Computed values

KBiS2 (space group R-3m)
functional: hybrid DFT (HSE06)
calculated energy band gap: 2.1 eV
measured: band gap 1.55 eV (powder, diffuse reflectance)

Fe4Ti2O9 (space group Cc)
functional: derived from the RPA on the spins' coupling (on r²SCAN+U's orbitals)
energy gain of the best antiparallel spin arrangement over parallel alignment in the random phase approximation: 73 meV per magnetic atom

inverse spinel cobalt ferrite (space group Imma, orthorhombic)
functional: r²SCAN+U
incompressibility: 193 GPa
measured: CoFe2O4 (Fd-3m): bulk modulus 185.7 GPa (single crystal, from measured single-crystal elastic constants)

brucite Mg(OH)2 (space group P-3m1)
functional: rev-vdW-DF2
magnetization M: 0.0 Bohr magnetons per atom

FeV2O6 (space group C2/c, monoclinic)
functional: r²SCANh
r²SCANh bandgap E_g: 1.22 eV
ΔE_g (smallest vertical gap minus band gap, r²SCANh): 0.08 eV

Se2I2 (diselenium diiodide) (space group Aea2, orthorhombic), (111) surface
functional: r²SCAN+rVV10
surface energy σ: 0.2 J m-2

Mn3Ni (space group P63/mmc, hexagonal)
functional: DFT (r2SCAN)
maximum local moment m_max: 3.70 μ_B
net magnetization: 0.80 T
absolute spin polarisation at the Fermi level: 39 %
energy advantage of parallel spin alignment over the best alternative arrangement: -199 meV per magnetic atom

Fe3P (space group I-4)
functional: DFT (r2SCAN)
ΔE_f: -0.3 eV/atom
measured: formation enthalpy -40 kcal/mol (298 K)